Calculated properties

When WP2 (C2/m) is measured, the volume is 14.60 Å³/atom (diffraction).
Task: estimate the DFT (LDA) result for monoclinic WP2.
Answer: mean atomic volume 14.2 Å³ per atom

Q: What does r²SCAN+rVV10 give for AgNi2InSb [#156]?
A: The mean atomic volume is 16.8 Å³ per atom.